HSE06 gives MgBaSbF (space group #129) a theoretical energy gap of 1.8 eV.

HSE06 predicts that VW2NbSi4 (space group Pmm2) has a theoretical energy gap of 0.0 eV.

r2SCANh predicts that GaB₂P₃ (space group #156) ((0001)-plane biaxial strain: +1.6%) has a theoretical energy gap of 1.1 eV.

LDA predicts that TeS2 (space group P-3m1) (+1.5% biaxial strain in the (0001) plane) has a theoretical energy gap of 0.0 eV.

DSH predicts that InAlCdO₄ (space group #74) has a theoretical energy gap of 4.2 eV.

HSE03 gives Ga₂In₂P₃As (space group #156) a theoretical energy gap of 1.0 eV.

rVV10 gives Ca₃Sb₂S₄Te₂ (space group #166) ((0001)-plane biaxial strain: +0.75%) a theoretical energy gap of 0.9 eV.

TM gives GaAl₂InBAs₅ (space group #8) (remark: doubtful: the cell isn't fully relaxed) a theoretical energy gap of 0.6 eV.

RS-DDH gives LuKSe₂ (space group #164) ((101̄0)-plane biaxial strain: +2%) a theoretical energy gap of 3.3 eV.

HSE06 gives PbO (space group #62) (external pressure of 2 GPa) a theoretical energy gap of 2.4 eV. In experiments on PbO (phase not stated) at ambient pressure, the band gap is 2.0 eV.

HSE06+D3(BJ) gives tungstenite (WS₂) (space group #194) (uniaxial [112̄0] strain of +2.25%, laterally clamped) a theoretical energy gap of 1.4 eV. When unstrained WS2 (P63/mmc) is measured, the band gap is 1.38 eV.

WC gives Sn₅Si (space group #189) a theoretical energy gap of 0.0 eV.

LAK gives Au₂YSi₂ (space group #139) (constrained to the YFe₂Si₂ lattice) a theoretical energy gap of 0.0 eV.

PBEsol predicts that Ga₂Te₅ (space group #87) (-2.4% [001] uniaxial strain) has a theoretical energy gap of 0.8 eV. Experimentally, Ga2Te5 (I4/m) has a smallest direct gap of 1.36 eV (film, optical absorption corrected for scattering).

HSE06 predicts that MgO2 (space group Pa-3) (-4.5% biaxial strain in the (001) plane) has a theoretical energy gap of 6.6 eV. In experiments on MgO2 (Pa-3), the optical gap is 4.41 eV (nanostructure, UV-Vis absorption).

HSE06 gives HfSb₂ (space group #140) a theoretical energy gap of 0.0 eV.

HSE06 predicts that SnS₂ (space group #166) has a theoretical energy gap of 2.0 eV. In the lab, SnS2 (P-3m1) shows a band gap of 2.34 eV (indirect absorption edge at 5-300 K).

DSH gives orthorhombic WO₃ (space group #60) (-1% [100] uniaxial strain) a theoretical energy gap of 3.5 eV. Experiment gives WO3 (P21/c) a band gap of 2.7 eV (n-type).

HISS predicts that W2CoRu5 (space group I4/mmm) has a theoretical energy gap of 0.0 eV.

HSE06 predicts that ZnRb₂Cl₄ (space group #139) (constrained to the Rb₂CdCl₄ lattice) has a theoretical energy gap of 4.8 eV.

HISS gives In₂Rh (space group #225) a theoretical energy gap of 0.0 eV.

HSE06 predicts that Zn₂SrF₆ (space group #12) ((001)-plane biaxial strain: -1.2%) has a theoretical energy gap of 7.0 eV.

PBEsol+U predicts that ZnHgBe₂Te₄ (space group #156) has a theoretical energy gap of 0.7 eV.

r2SCAN+D3(BJ) predicts that Hf₂PTe₂ (space group #166) (constrained to the Hf₂PSe₂ lattice) has a theoretical energy gap of 0.0 eV.

r2SCAN-L predicts that CaSnTe2 (space group C2/m) has a theoretical energy gap of 0.5 eV.

GW (G0W0@r2SCAN) predicts that GaLiSe₂ (space group #122) has a theoretical energy gap of 3.8 eV. As measured, it has a band gap of 3.4 eV (powder, optical band gap).

HSE06 gives Sr₂OIBr (space group #46) ((100)-plane biaxial strain: -1.5%) a theoretical energy gap of 4.8 eV.

DD-RSH-CAM predicts that Zn2HfO4 (space group C2/m) has a theoretical energy gap of 6.0 eV.

r2SCAN0 gives AlCuTe₂ (space group #122) ((100)-plane biaxial strain: -1.5%) a theoretical energy gap of 3.1 eV. In the lab, unstrained AlCuTe2 (I-42d) shows a band gap of 2.06 eV.

HLE16 predicts that cubic BAs (space group F-43m) (at 3 GPa) has a theoretical energy gap of 1.9 eV. As measured, BAs (cubic, F-43m) at ambient pressure has a band gap of 1.81 eV.

HSE06 predicts that AlIn₄As₅ (space group #44) has a theoretical energy gap of 0.7 eV.

HSE06 predicts that CoPdO₂ delafossite ((0001)-plane biaxial strain: +2.4%) has a theoretical energy gap of 0.0 eV. Measurements on unstrained CoPdO2 (R-3m) find a band gap of 0 eV (a metal, no gap).